Crystal	Symmetry	System	Method	V/N [Å3/atom]	experiment
SnPb$_{3}$S$_{3}$Se	R3m, #160	-	PET-OMAD-S (machine-learned potential)	25.8	-
FeIrSrGe$_{2}$	F222, #22	-	r2SCAN	18.9	-
ZnLa$_{4}$	I4/mmm, #139	-	vdW-DF3-opt1	31.1	-
CsSiS$_{3}$	P$\bar{1}$, #2	[100] axis strained uniaxially by -0.75%	optB88-vdW	28.1	-
InAcSrO$_{4}$	I4mm, #107	-	r2SCAN	15.8	-
TaV	Cmmm, #65	-	PET-OMAD-S (machine-learned potential)	15.4	-
PtLaSbO$_{6}$	P312, #149	-	LDA	13.5	-
CdPd	Pnma, #62	-	HSE06	17.2	CdPd (P4/mmm): volume 16.64 Å³/atom (diffraction)
Ca2CdO3	P-3m1	-	SevenNet-0 (machine-learned potential)	14.0	-
Sn$_{4}$CGe$_{3}$	P$\bar{4}$m2, #115	-	r2SCAN	25.2	-
SnB$_{2}$TiO$_{6}$	R$\bar{3}$, #148	-1.6% (11$\bar{2}$0) biaxial strain	r2SCAN	10.9	-
InCdLiSe$_{3}$	Cm, #8	+2.4% (001) biaxial strain	PBEsol	27.0	-